Simulation summary

Q: What does DFT-PBEsol give for the (11-20) surface of Y2ScAlO6 in P-6m2 (5.3 Å film)?
A: The surface energy σ is 1.26 J/m^2.

Task: estimate the DFT-PBEsol result for monoclinic ordered CdSe0.5S0.5 in Cm.
Answer: ΔEf -0.60 eV atom⁻¹

Task: estimate the PW91 result for a (110) slab of orthorhombic FeCoB in Fmmm (7.1 Å thick film).
Answer: density of states N(E) averaged over approximately EF ± 0.2 eV 0.744 states/eV per atom, spin polarisation near the Fermi level -32.24 % and largest local magnetic moment (spin contribution) 2.631 Bohr magnetons

Task: estimate the PBE+U result for a sheet of CrOCl.
Answer: E_vac − E_CBM 4.98 eV

Task: estimate the DFT-PBEsol result for a (110)-oriented slab of GaP (roughly 12 angstroms thick).
Answer: VBM depth below vacuum 5.36 eV

Q: What does DFT-PBEsol give for monoclinic ordered Sn0.4Si0.6 in Cm?
A: The length of lattice vector a is 7.147 Å, the cell length b is 4.126 Å and the lattice parameter c is 17.27 Å.

Q: What does LAK give for orthorhombic Ti3GeO8 in Immm (remark: doubtful: it includes the strain energy of another functional's geometry)?
A: The mixing energy relative to GeO2 and TiO2 in the P42/mnm structure is 20.31 meV/atom.

Task: estimate the DFT-PBEsol result for O at the N position in rocksalt TiN in Fm-3m (substituted fraction x = 1/16).
Answer: density of states N(E) averaged over approximately EF ± 0.4 eV 0.391 states/eV per atom

Task: estimate the HSE06@PBE result for the (010) surface of Li2TaNbO6 in Amm2 (6.6 Å film).
Answer: VBM depth below vacuum 9.03 eV

Task: estimate the DFT-PBEsol result for rhombohedral ScAlO3 in R3c.
Answer: bulk elastic modulus 190 GPa
When ScAlO3 (Pnma) is measured, the bulk modulus is 218 GPa (isothermal equation of state from diffraction to 5.2 GPa).

Q: What does DFT-PBE give for a (100) slab of monoclinic Mg4PdZn in C2/m (20.1 Å thick film)?
A: The surface energy σ is 0.74 J/m^2.

Task: estimate the DFT-PBEsol result for a (001) slab of tetragonal IrPd2NiGe2 in P-4m2 (6.4 Å thick film).
Answer: workfunction 4.74 eV